DFT results

According to r2SCAN meta-GGA, rhombohedral CuIrSrZn in R3m, rhombohedral (ε_[1-100] = -1%, uniaxial) has a volume of 21.1 Å³/atom.
According to HSE06 hybrid DFT, Sc2PdAg in Fm-3m has a density of states within about 0.2 eV of the Fermi level of 0.577 states/eV per atom and a mean Fermi velocity of 6.614 10⁵ m/s.
At the AM05 level, CaScZn4 in F-43m shows a computed band gap of 0.00 eV.
At the DFT (PBEsol) level, D019 InNi3 (-2.4% strain along [1-100], no Poisson relaxation) shows a density of states within about 0.2 eV of the Fermi level of 1.123 states/eV per atom, a spin polarisation near the Fermi level of -37.08 %, a largest spin moment on one atom of 0.183 μB, an energy relative to the unstrained cell of 6.067 meV/atom and a uniaxial stress, positive in tension of -6.637 GPa.
At the PBEsol+DMFT level, tetragonal NbO4Ti in I-4m2, tetragonal (ε_[001] = -2%, uniaxial) shows a largest lasting moment of a d shell in the paramagnet of 0.615 μB, a largest instantaneous moment of a d shell of 1.345 μB and a mass enhancement of the quasiparticles of 2.179.
According to DFT-LDA, hexagonal Al2CaNi3 in P6/mmm, hexagonal has an energy of formation of -0.50 eV/atom.
Experiment gives Sc2Se3 (Fddd) a band gap of 2.13 eV. At the TASK level, orthorhombic scandium(III) selenide in Pnma, orthorhombic shows a computed smallest direct gap of 0.807 eV.
According to DFT (PBEsol), scheelite zirconium germanate (+1.6% (100) biaxial strain, out-of-plane dimension fixed) has a lowest optical phonon at the zone centre (negative if imaginary) of 156.6 cm⁻¹.
According to HSE06 hybrid DFT, SnTaGe2 in P3m1 has a computed band gap of 0.00 eV.
At the DFT (PBEsol) level, In2Al2As3Sb in R3m shows a volume of 26.9 Å³/atom.
At the r2SCAN meta-GGA level, Ru2AgNi in P4mm shows a resistivity times mean free path, ρλ (in the basal plane) of 5.411 10⁻¹⁶ Ω m² and a resistivity times mean free path, ρλ (along c) of 12.13 10⁻¹⁶ Ω m².
As measured, Fe3N (P6322) has an ordered moment of 2.2 μB (powder, for Fe, 4.2 K, time-of-flight neutron diffraction). At the r2SCAN meta-GGA level, Fe3N in P6322 shows a density of states within about 0.2 eV of the Fermi level of 0.597 states/eV per atom, a spin polarisation near the Fermi level of -26.41 % and a largest spin moment on one atom of 2.451 μB.
At the r2SCAN meta-GGA level, PdSi2 in I4/mcm (on the lattice of CoSi2) (remark: without LO-TO splitting) shows a top optical phonon of 552 cm-1.
At the r2SCAN meta-GGA level, rhombohedral BGa4P5 in R3m, rhombohedral shows a hole mass (harmonic mean over directions) of 0.233 m_e.
According to DFT (PBEsol), tetragonal Mg5O6Zn in P4/mmm, tetragonal (remark: without LO-TO splitting) has a top optical phonon of 649 cm-1.
At the HSE06 hybrid DFT level, rhombohedral Li4Sb2Sr in R-3m, rhombohedral ([1-100]–[0001] shear strain: +4.5%) shows a mean distance to the nearest neighbour of 2.848 Å, a shortest distance from Sb to its first shell of neighbours of 2.721 Å and a longest distance from Sb to its first shell of neighbours of 3.062 Å.
According to PBEsol+DMFT, trigonal GeS6TiZr in P3m1, trigonal has a largest lasting moment of a d shell in the paramagnet of 0.021 μB and a largest instantaneous moment of a d shell of 1.429 μB.
At the GW (G0W0@r2SCAN) level, cubic AsBaO6ScSr in F-43m, cubic shows a computed band gap of 5.59 eV.
According to PBEsol+DMFT, tetragonal MoV4 in I4/m, tetragonal (same cell size and shape as MoFe4) has a largest lasting moment of a d shell in the paramagnet of 0.184 μB, a largest instantaneous moment of a d shell of 1.846 μB and a mass enhancement of the quasiparticles of 1.233.
At the HSE06 hybrid DFT level, tetragonal ordered MgS0.4Te0.6 in I-4m2, tetragonal shows a computed smallest direct gap of 3.125 eV.
According to r2SCAN meta-GGA, cubic MnTa in Pm-3m, cubic has a lattice constant a of 3.045 Å, a density of 13.88 g/cm³ and a mean distance to the nearest neighbour of 2.637 Å.
At the DFT-LDA level, rhombohedral Cd3HgS3Se in R3m, rhombohedral shows a volume of 24.9 Å³/atom.
According to r2SCAN meta-GGA, hexagonal BSeTiZr in P-6m2, hexagonal (same cell size and shape as ZrTiCSe) has a resistivity from phonons at 300 K (in the basal plane) of 21.32 μΩ cm, a resistivity from phonons at 300 K (along c) of 76.60 μΩ cm, an electron-phonon coupling constant λ of 0.378 and an electrons' mean free path at 300 K of 5.229 nm.
At the EV93 level, orthorhombic Br3In2Na in Immm, orthorhombic shows a hole mass (harmonic mean over directions) of 0.621 m_e.